Calculated properties

With rigid-ion Morse (force field), we obtain for a ZnMg4O5(110) slab in I4/m, tetragonal (4.7-Å-thick slab) a surface energy σ of 1.68 J m-2. With PET-OMAD-S (machine-learned potential), we obtain for an Al2AsSb(11-20) slab in R3m, rhombohedral (4.2-Å-thick slab) a surface energy σ of 0.57 J m-2. Calculations on W3Ge2Si4 in C2/m, monoclinic with DFT (PBEsol) (remark: doubtful) yield a mean density of states in a window of roughly ±0.2 eV centred on EF of 0.124 states/eV per atom. With PET-OMat-S (machine-learned potential), we obtain for CoFe2Mn2 in C2/m, monoclinic a formation energy of 0.06 eV per atom. With DFT (PBEsol), we obtain for MgZnGe2O6 in C2/c a volume per atom of 11.1 A^3/atom. Calculations on an ultrathin sheet of Nb2LiNaBr12 in Pc, monoclinic (1L nanosheet) with HSE06@PBE yield a calculated energy band gap of 2.87 eV. With PET-OMat-S (machine-learned potential), we obtain for a neutral Hf vacancy defect (site 2 of 2) in Al3CuHf2 in Cm, monoclinic (36-atom supercell, referenced to the pure elements) a formation energy of 2.54 eV. With DFT (PBE), we obtain for neutral antisite Si on the vanadium sublattice in CoVSi in F-43m, cubic (24-atom supercell) a mean outward displacement of first-shell atoms from the defect site of 0.006 Å and a maximum host-atom displacement of 0.006 Å. Calculations on Si-site Ga (next to 4 Ge) in SiGe in Pm, monoclinic (1-in-16 replacement) with DFT (PBE) yield a substitution energy E_sub of 0.19 eV. With SevenNet-0 (machine-learned potential), we obtain for GaGdO3 in C2/m, monoclinic a volume per atom of 14.1 A^3/atom. With PBE0, we obtain for NaCl-type KI a calculated energy band gap of 5.66 eV. In the lab, KI (Fm-3m) shows a band gap of 6.2 eV (B1 (NaCl-type)). Calculations on a rutile SnO2(100) slab in P4_2/mnm, tetragonal (4.8-Å-thick slab) with HSE06@PBE yield a calculated energy band gap of 3.32 eV. When bulk SnO2 (rutile, P42/mnm) is measured, the band gap is 3.8 eV (powder, UV-vis-NIR diffuse reflectance).